AlAuBr$_{3}$Cl, 2D slab
functional: DFT (PBEsol)
remark: doubtful
E$_{vac}$ − E$_{VBM}$: 6.56 eV

monoclinic AlIn$_{4}$P$_{4}$Sb (11$\bar{2}$0) in #8, slab thickness = 4.2 Å
functional: r2SCAN meta-GGA
E$_{vac}$ − E$_{VBM}$: 5.61 eV

monoclinic S$_{2}$Zr (1 0 0) in #11, slab thickness = 19.2 Å
functional: EV93
E$_{vac}$ − E$_{VBM}$: 5.73 eV
measured: S2Zr (P-3m1): ionisation energy = 6.9 eV (single crystal, (001) face, photoemission threshold)

orthorhombic CdPb$_{2}$S$_{3}$ (1 0 0) in #44, slab thickness = 10.6 Å
functional: r2SCAN meta-GGA
E$_{vac}$ − E$_{VBM}$: 4.56 eV

FTl, slab model of the (010) surface, t ≈ 9 Å, outermost Tl atoms replaced with K
functional: DFT-LDA
E$_{vac}$ − E$_{VBM}$: 4.70 eV

Sr2Sc2O5 in C2/m, (010) surface, 8.2 Å film
functional: r2SCAN meta-GGA
E$_{vac}$ − E$_{VBM}$: 4.43 eV

TlHF2 in I4/mcm, (100) surface, 11.7 Å film
functional: DFT (PBEsol)
E$_{vac}$ − E$_{VBM}$: 6.89 eV

orthorhombic As$_{2}$BaCaZn (1 1 0) in #36, slab thickness = 4.2 Å
functional: DFT (PBEsol)
E$_{vac}$ − E$_{VBM}$: 3.33 eV

orthorhombic Cu$_{2}$O$_{3}$ (0 1 0) in #43, slab thickness = 8.9 Å
functional: HLE16
E$_{vac}$ − E$_{VBM}$: 8.56 eV

trigonal GaInPSb (11$\bar{2}$0) in #156, slab thickness = 4.2 Å
functional: DFT (PBEsol)
E$_{vac}$ − E$_{VBM}$: 5.27 eV

rhombohedral MgSSeZn (11$\bar{2}$0) in #160, slab thickness = 8.0 Å
functional: DFT (PBEsol)
E$_{vac}$ − E$_{VBM}$: 6.07 eV

tetragonal CdHg$_{4}$SSe$_{4}$ (1 0 0) in #119, slab thickness = 6.4 Å
functional: HISS
E$_{vac}$ − E$_{VBM}$: 6.12 eV

rhombohedral Br$_{6}$Hg$_{2}$KNa (11$\bar{2}$0) in #148, slab thickness = 14.2 Å
functional: DFT (PBEsol)
E$_{vac}$ − E$_{VBM}$: 6.67 eV

Pt$_{3}$S$_{4}$SeTe, neutral point defect Se$_\text{S}$ (site 2 of 2) in a sheet, 36-atom simulation cell
functional: rev-vdW-DF2
remark: doubtful
E$_{vac}$ − E$_{VBM}$: 5.41 eV

Mg3SSe2 in Immm, (100) surface, 9.5 Å film
functional: DFT-LDA
E$_{vac}$ − E$_{VBM}$: 5.09 eV

monoclinic CoGe$_{2}$O$_{6}$Sr (0 0 1) in #15, slab thickness = 7.9 Å
functional: DFT (PBEsol)
E$_{vac}$ − E$_{VBM}$: 4.40 eV